Simulation summary

[r²SCAN] TaMo4CN4 [P3m1], Cr substituting for Mo (site 1 of 4), 6.25% Cr: D(E) averaged from about 0.4 eV below to about 0.4 eV above E_F = 0.374 states/eV per atom, spin polarization P close to the Fermi level = 9.65 %, total magnetic moment per cell = 2.418 μ_B, maximum spin magnetic moment on a single atom = 2.772 μ_B
[GGA-PBEsol] Br6IK [#12], Cs substitutional on K, 1 in 4: unit-cell parameter a = 8.511 angstrom, b-axis length = 11.61 angstrom, lattice constant c = 6.503 angstrom, average distance from the dopant site to its 6 nearest neighbors = 3.561 angstrom, volume change per atom = 0.915 %
[GGA-PBEsol] ordered Hf0.5Ti0.5C [#160], N substitutional on C (site 8 of 8), 12.5% N: D(E) averaged from about 0.4 eV below to about 0.4 eV above E_F = 0.184 states/eV per atom
[r²SCAN] GaSrZn3 [#107], neutral O in an interstitial position, 25-atom cell: D(E) averaged from about 0.4 eV below to about 0.4 eV above E_F = 0.329 states/eV per atom
[HSE] SrSnO3 (strontium tin oxide) [#63], (110) surface plane, 6.1 Å film: VBM depth below vacuum = 6.43 eV [measured: SrSnO3 (Pnma): ionisation energy = 7.923 eV (film, 11 nm, in situ UPS)]
[r²SCAN] GaNi2S3(010) surface [#9], 16.2 Å film: D(E) averaged from about 0.2 eV below to about 0.2 eV above E_F = 0.727 states/eV per atom
[PET-OMat-S (machine-learned potential)] Mo4NbTa2W2(100) surface [#12], 6.4 Å film: specific surface energy = 3.14 J/m^2
[HSE] Al3Ni2Ru2Ti [#38]: G_H = 94.60 GPa, Hill Young's modulus E_H = 245.1 GPa, ν_VRH = 0.295